compound	symmetry	functional	cell volume per atom [Å3/atom]	experimental value
sulvanite-type Cu₃TaSe₄	#215	r2SCAN+rVV10	22	-
Ho₂PdO₄	#64	r2SCAN+rVV10	13	-
HfTaP	#62	r2SCAN meta-GGA	17	-
Ca₆FeRh₃O₁₂	#155	r2SCAN+U	12	-
CsMgI₃	#194	r2SCAN+rVV10	40	-
Fe₄O₅	#63	r2SCAN+U	10	volume = 9.94 Å³/atom (diffraction)
Cu₃TaTe₂Se₂	#35	r2SCAN+rVV10	24	-
Mg₂Pt	#140	r2SCAN meta-GGA	19	-